DFT results

YSeF (P4/nmm, No. 129) by r²SCAN → static relative permittivity 16.7
In3Al3As5Sb (Cm) by r²SCAN → conduction-band effective mass 0.07 mₑ
BaNi2As2 (barium nickel arsenide) (I4/mmm, No. 139), cell parameters taken from BaRu2As2 by HISS → computed band-gap energy 0.00 eV [measured: unstrained BaNi2As2 (I4/mmm): band gap 0 eV (metallic, no gap)]
ordered VMo0.5W0.5 (Pmmm, No. 47) by SevenNet-0 (machine-learned potential) → maximum phonon frequency at Γ (simulation cell) 215.5 cm⁻¹
AlSiTe (R-3m), +4.5% shear strain between [1-100] and [0001] by r²SCANh → computed minimum direct band gap 2.028 eV
Ba2SeH2 (P-3m1, No. 164) by LDA (remark: without LO-TO splitting) → highest-frequency Γ mode without LO–TO splitting 756 cm⁻¹
Cd2SnO4 (Pbam), +3.6% shear strain between [001] and [010] by PBEsol+D3 → lowest optical phonon frequency at Γ (imaginary shown as negative) 73.95 cm⁻¹
HfNi2As2 (hafnium nickel arsenide) (P-3m1, No. 164) by PET-OMat-S (machine-learned potential) (remark: without LO-TO splitting) → highest-frequency Γ mode without LO–TO splitting 284 cm⁻¹
CaMgTe2 (calcium magnesium telluride) (R-3m, No. 166), (0001) in-plane biaxial strain of -3.6% by r²SCAN → strain perpendicular to the (0001) plane 2.463 %
RbCdCl2Br (P4/mmm, No. 123) by HSE06 → lattice constant a 5.239 Å, lattice parameter c 5.543 Å, mass density 3.805 g/cm3, average nearest-neighbour interatomic distance 2.867 Å, average distance d_avg from Rb to the 12 nearest atoms 3.777 Å
LaNiO2 (lanthanum nickel oxide) (P4/mmm, No. 123), (100) in-plane biaxial strain of -1% by HSE06 → N(E) within ~0.2 eV of EF 0.061 states/eV per atom, spin polarization ratio near the Fermi energy 66.68 %, maximum local spin moment 1.006 Bohr magnetons
hcp Ir (P63/mmc), +3.6% biaxial strain in the (11-20) plane by MEAM (force field) → V/N 14.9 Å3/atom [measured: unstrained Ir (Fm-3m): volume 14.15 Å³/atom (diffraction)]
MgZn2In2Se6 (P1), +1% biaxial strain in the (100) plane by r²SCAN (remark: without LO-TO splitting) → highest-frequency Γ mode without LO–TO splitting 309 cm⁻¹
Sc3Hf2ZrIr6 (C2/m) by PET-MAD-S 1.6 (machine-learned potential) → transverse wave speed cT in a polycrystalline solid 2.070 km/s, Debye temperature from elastic constants 268.2 K
Bi2Br4ICl (Cm) by r²SCAN+D3(BJ) → formation enthalpy -1.02 eV/atom
ZrPd2Sn (P63/mmc) by r²SCAN → V/N 18.6 Å3/atom
Sr3VPO8 (R3m, No. 160), external pressure of 10 GPa by SOGGA → lowest optical phonon frequency at Γ (imaginary shown as negative) 31.28 cm⁻¹
Ag2HgSiS2Se2 (C2, No. 5) by PBEsol → K0 52 GPa
VWCN (Pm, No. 6), cell parameters taken from TaWCN by PBEsol+DMFT → maximum dynamically screened moment of a d shell in the paramagnetic state 0.076 Bohr magnetons, instantaneous d-shell moment (maximum over sites) 1.739 Bohr magnetons, mass enhancement m*/m 1.180
Sc2S3 (scandium sulfide) (Fddd, No. 70) by r²SCAN → lowest optical phonon frequency at Γ (imaginary shown as negative) 80.26 cm⁻¹, average high-frequency dielectric constant 7.084, long-wavelength refractive index n∞ averaged over polarisation directions 2.662
Ba2Ag2SeTeBr2 (P4mm, No. 99) by SCAN → direction-averaged hole mass mh (harmonic mean) 0.803 mₑ
Sr-Ir-Au compound Sr4IrAu (P4/mmm, No. 123) by PBEsol → lowest optical phonon frequency at Γ (imaginary shown as negative) 38.48 cm⁻¹
CsMgSb (cesium magnesium antimonide) (P4/nmm, No. 129) by LDA → formation enthalpy -0.66 eV/atom
PdSnSeS2 (C2/m, No. 12) by optB88-vdW → direction-averaged hole mass mh (harmonic mean) 1.241 mₑ, maximum phonon frequency at Γ (simulation cell) 340.1 cm⁻¹
NaRb2TlCl6 (R-3) by HSE06 → computed minimum direct band gap 3.328 eV
ZrPd8 (I4/mmm) by LDA (remark: doubtful: it includes the strain energy of another functional's geometry) → formation enthalpy -0.42 eV/atom
CaNiF6 (R-3), +3% uniaxial strain along [1-100] by LDA → computed band-gap energy 1.17 eV
WNi3 (I4/mmm) by PET-OMat-S (machine-learned potential) → lowest optical phonon frequency at Γ (imaginary shown as negative) 166.9 cm⁻¹
ordered Cs0.5Rb0.5ZnBi (P-3m1, No. 164) by PBEsol (remark: without LO-TO splitting) → highest-frequency Γ mode without LO–TO splitting 163 cm⁻¹
ordered K0.5Rb0.5F2 (Cmmm, No. 65) by vdW-DF3-opt2 → V/N 17.4 Å3/atom
Cd2SnS2Te (P3m1), on the lattice of Cd2ZnS2Te by r²SCAN → average nearest-neighbour interatomic distance 2.515 Å, mean bond length between the Sn site and its 4 nearest neighbours 2.712 Å
ordered K0.5Rb0.5TlO (Cm, No. 8), (010) in-plane biaxial strain of -2.4% by r²SCAN → lowest optical phonon frequency at Γ (imaginary shown as negative) 53.56 cm⁻¹, average high-frequency dielectric constant 4.632, long-wavelength refractive index n∞ averaged over polarisation directions 2.152